DFT results

Formula & Space group & System & Method & Remark & Result & experiment \\
\hline
ordered Ta0.75Nb0.25C & Cmmm, No. 65 & +3% uniaxial strain along [001], other dimensions held & PET-OMat-S (machine-learned potential) & - & strain energy Es 15.68 meV atom⁻¹; uniaxial stress (tension positive) 14.45 GPa & - \\
Fe4MnTa & P-6m2, No. 187 & - & r2SCAN meta-GGA & - & density of states within about 0.4 eV of the Fermi energy 0.509 states/eV per atom; spin polarization near EF 6.94 %; maximum local spin moment 3.443 μB & - \\
ZrWS2 & Pmm2 & - & DFT (PBE) & - & longest center-to-vertex distance in the S coordination polyhedron 2.590 Å & - \\
HfSSi & P4/nmm, No. 129 & +2% biaxial strain in the (001) plane & DFT (PBEsol) & - & wavenumber of the lowest-lying optical phonon at the Brillouin zone centre (negative if imaginary) 94.75 cm⁻¹ & - \\
L12 Fe3Pt & - & +2.4% biaxial strain in the (001) plane & MACE-MPA-0 (machine-learned potential) & - & strain energy Es 1.923 meV atom⁻¹; average in-plane stress (tensile positive) 0.848 GPa & - \\
YScIn2N4 & Pmm2 & Pmm2 order with 46% unlike pairs & DFT (PBE) & - & unit-cell edge length a 3.354 Å; unit-cell edge length b 4.750 Å; length of lattice vector c 6.582 Å; D_calc 6.643 g/cm³; average nearest-neighbor distance 2.319 Å & - \\
rhombohedral KNbO3 & R3m & - & DFT-LDA & without LO-TO splitting & ω_max(Γ) 563 cm⁻¹ & highest zone-centre phonon 600 cm⁻¹ (A1(TO) frequency) \\
AgAu4In & P-6m2, No. 187 & - & DFT (PBEsol) & - & density of states within about 0.2 eV of the Fermi energy 0.280 states/eV per atom & - \\